## GeTe3I2 in P-3m1
r2SCAN, averaged at 300 K results
mean hole mass: 0.79 mₑ

## CaAgSb in Pnma
a calculation of effective masses (r2SCAN on HSE06's structure, without spin-orbit coupling) results
mean hole mass: 0.18 mₑ
density-of-states mass of the electrons: 1.18 mₑ
electron mass in the lightest direction: 0.33 mₑ
electron mass in the heaviest direction: 1.57 mₑ
electrons' distance to the next band at their edge: 0.00 eV
density-of-states mass of the holes: 0.23 mₑ
lab value: hole mass = 0.5 m_e (polycrystal, 323 K, Seebeck and Hall data)

## La2Cd3Sn3O12 in P-1
r2SCAN, averaged at 300 K results
mean hole mass: 1.55 mₑ

## ZnGaON in Pmc21
r2SCAN, averaged at 300 K results
mean hole mass: 1.01 mₑ

## SnIBr (tin(II) bromide iodide) in Pnma
r2SCAN, averaged at 300 K results
mean hole mass: 0.87 mₑ

## Rb2Hg3Se4 in P-1
r2SCAN+rVV10, averaged at 300 K results
mean hole mass: 1.14 mₑ

## InGaS3 in R3m
r2SCAN+rVV10, averaged at 300 K results
mean hole mass: 1.20 mₑ

## AuBr (gold monobromide) in Cmme
r2SCAN, averaged at 300 K results
mean hole mass: 0.55 mₑ

## KCuAl2SeS3 in Ama2
r2SCAN+rVV10, averaged at 300 K results
mean hole mass: 0.90 mₑ

## TeO2 (tellurium dioxide) in P21/c
a calculation of effective masses (r2SCAN on HSE06's structure, without spin-orbit coupling) results
mean hole mass: 1.205 mₑ
density-of-states mass of the electrons: 0.865 mₑ
electron mass in the lightest direction: 0.40 mₑ
electron mass in the heaviest direction: 1.848 mₑ
electrons' distance to the next band at their edge: 0.70 eV
density-of-states mass of the holes: 1.295 mₑ

## CaIn2O4 (calcium indate) in C2/m
r2SCAN, averaged at 300 K results
mean hole mass: 1.91 mₑ

## chalcopyrite cadmium germanium arsenide
r2SCAN+D4, averaged at 300 K results
mean hole mass: 0.18 mₑ
lab value: hole mass = 0.3 m_e (chalcopyrite, 300 K)

## KTaO3 in Pm-3m
a calculation of effective masses (r2SCAN on HSE06's structure, without spin-orbit coupling) results
mean hole mass: 2.01 mₑ
density-of-states mass of the electrons: 1.77 mₑ
electron mass in the lightest direction: 0.46 mₑ
electron mass in the heaviest direction: 0.46 mₑ
electrons' distance to the next band at their edge: 0.00 eV
density-of-states mass of the holes: 7.60 mₑ
lab value: electron mass = 0.69 m_e (perovskite)

## ordered Cd0.5Zn0.5GeO3 in R-3
r2SCAN, averaged at 300 K results
mean hole mass: 4.69 mₑ

## ScGa3O6 in R3
r2SCAN, averaged at 300 K results
mean hole mass: 3.25 mₑ

## K3TlF4 in R3m
r2SCAN, averaged at 300 K results
mean hole mass: 0.66 mₑ